PBEsol ΔSCF, scaled to measurement run on Sr3H2(BH4)2F2 in C2/m finished: Ce³⁺ 4f→5d_1 excitation energy = 1.82 eV, photon energy of Ce(III) 5d-4f luminescence = 1.39 eV
PBEsol ΔSCF, scaled to measurement run on YF3 in #176 finished: Ce³⁺ 4f→5d_1 excitation energy = 5.31 eV, photon energy of Ce(III) 5d-4f luminescence = 4.57 eV